Simulation summary

r2SCAN predicts that Co3Ga (space group Pm-3m) ((001) biaxial strain, ε = -2%) has a net magnetic moment μ of 1.13 μ_B/atom.
PBEsol predicts that Ir3Al (space group I4/mcm) has an atomic volume of 13.9 Å3/atom.
r2SCAN gives CdZn6S7 (space group R3m) a ΔEf of -0.94 eV per atom.
r2SCAN gives Si3TeO8 (space group C2) (on the lattice of TeSe3O8) (remark: doubtful) a hole conductivity effective mass (directional harmonic mean) of 2.355 m0.
HSE06+D3(BJ) predicts that C2H2N2Se (space group Pnma) has a calculated band gap of 2.62 eV.
PBEsol+DMFT predicts that FePdS2 (space group P-6m2) (at 8 GPa) has a largest persistent d-electron local moment in the paramagnet of 0.470 μ_B, a largest instantaneous d-shell magnetic moment of 1.716 μ_B and a ratio of the quasiparticle effective mass to the band mass of 1.455.
rVV10 gives Mo2NbSnS8 (space group Amm2) (-0.8% uniaxial strain along [001]) an average DOS within approximately ±0.4 eV of the Fermi level of 0.458 states/eV per atom, a strain energy of 0.358 meV atom⁻¹ and a uniaxial normal stress (compression negative) of -0.734 GPa.
HSE06 gives BaLi4Sb2 (space group R-3m) a calculated band gap of 1.04 eV.
PET-OMat-S (machine-learned potential) gives MnCo2Al5 (space group I4/mmm) a Hill-averaged shear modulus GH of 78.54 GPa, a Young's modulus (Voigt–Reuss–Hill average) of 196.1 GPa, a stiffness matrix element C11 of 223.8 GPa, a stiffness matrix element C12 of 78.62 GPa, a stiffness matrix element C13 of 91.09 GPa and a stiffness matrix element C33 of 198.6 GPa.
PBEsol gives TiNi3 (space group R-3m) a ΔEf of -0.51 eV per atom. Measurements on TiNi3 (hexagonal, P63/mmc) find a formation enthalpy of -0.363 eV/atom (298 K).
SCAN+rVV10 gives BaSrNiSbO6 (space group F-43m) ((001) biaxial strain, ε = -2%) an average DOS within approximately ±0.2 eV of the Fermi level of 0.174 states/eV per atom.
MACE-MPA-0 (machine-learned potential) predicts that In5Ga2Sb7 (space group R3m) has a Hill-averaged shear modulus GH of 19.03 GPa, a Young's modulus (Voigt–Reuss–Hill average) of 49.69 GPa, a stiffness matrix element C11 of 73.65 GPa, a stiffness matrix element C12 of 29.41 GPa, a stiffness matrix element C13 of 24.24 GPa and a stiffness matrix element C33 of 81.28 GPa.
PBEsol gives 4H-ZnS (+1% uniaxial strain parallel to [0001]) a static dielectric constant of 9.0. Experiment gives unstrained ZnS (F-43m) a static permittivity of 8.32 (experimental value quoted from earlier work).
r2SCAN gives TiSiC2 (space group P63mc) (remark: doubtful) a hole conductivity effective mass (directional harmonic mean) of 1.546 m0.
PBEsol gives CuAl3P2Se2 (space group P-4m2) (remark: without LO-TO splitting) a top zone-centre optical mode of 444 cm-1.
SevenNet-l3i5 (machine-learned potential) predicts that HgSc2Zr (space group P4/mmm) has an atomic volume of 23.3 Å3/atom.
v2-sregTM gives MnCo2Al (space group Fm-3m) (+1.6% biaxial strain in the (110) plane) an average DOS within approximately ±0.2 eV of the Fermi level of 0.515 states/eV per atom, an average Fermi velocity of 1.669 10⁵ m/s, a spin polarization near the Fermi level of 81.81 % and a largest atomic spin magnetic moment of 2.628 μ_B.
PET-MAD-S 1.6+D3(BJ) (machine-learned potential) predicts that C4H3ClN2 (space group P21/c) has an atomic volume of 11.5 Å3/atom.
PBEsol gives AlNbRu2Co2 (space group Imm2) an average DOS within approximately ±0.2 eV of the Fermi level of 1.002 states/eV per atom.
OFR2 predicts that InGaAs2 (space group Imma) (remark: doubtful: it includes the strain energy of another functional's geometry) has a total-energy difference E − E(ordered P4/mmm) of -15.83 meV atom⁻¹.
CHGNet 0.3.0 (machine-learned potential) predicts that GaAl3As4 (space group R3m) ((0001) biaxial strain, ε = -2%) has a strain energy of 3.071 meV atom⁻¹ and an avg. in-plane stress (+ = tension) of -0.859 GPa.
rev-vdW-DF2 gives NbMo2Se4Te2 (space group P-6m2) (+1.6% uniaxial strain along [11-20], other dimensions held) a calculated band gap of 0.00 eV.
r2SCAN predicts that Hf3Ta4TiSi4 (space group Amm2) ((001) biaxial strain, ε = +1%) has a unit-cell edge length a of 5.170 angstrom, a length of lattice vector b of 8.942 angstrom, a unit cell dimension c of 8.832 angstrom, a volumetric mass density of 11.55 g cm⁻³, a ⟨dNN⟩ of 2.628 angstrom and a shortest Ta–X distance (X in the first shell) of 2.659 angstrom.
PBEsol gives BaCrF6 (space group Fm-3m) a calculated band gap of 0.00 eV.
HSE06 gives Li6TaBiO8 (space group Fmm2) (-3% [010] uniaxial strain, lateral dimensions fixed) a calculated minimum direct band gap of 3.996 eV, a strain energy of 5.289 meV atom⁻¹ and a uniaxial normal stress (compression negative) of -5.982 GPa.
SCAN gives Pt2Au3 (space group R-3m) (at 2 GPa) a calculated band gap of 0.00 eV.
PBEsol gives MnFe4Pt2Ni (space group P2/m) (Pmmm-ordered) (remark: doubtful: it relaxed to a cell whose proportions differ from the given one's by over 8%) an atomic volume of 12.2 Å3/atom.
SevenNet-0 (machine-learned potential) gives MgZrIrIn (space group F-43m) an atomic volume of 18.6 Å3/atom.
WC gives LuGaO3 (space group P63/mmc) (remark: doubtful: it includes the strain energy of another functional's geometry) a ΔEf of -2.77 eV per atom.
PBEsol predicts that Ca4Hf3O10 (space group I4/mmm) has an electron effective mass m* of 0.51 m0.
PET-MAD-S 1.6 (machine-learned potential) predicts that Al3Y3AgCuIn (space group P-6) has an incompressibility of 77 GPa.
PBEsol+U gives AuGaCl4 (space group I-4) an electron effective mass m* of 0.44 m0.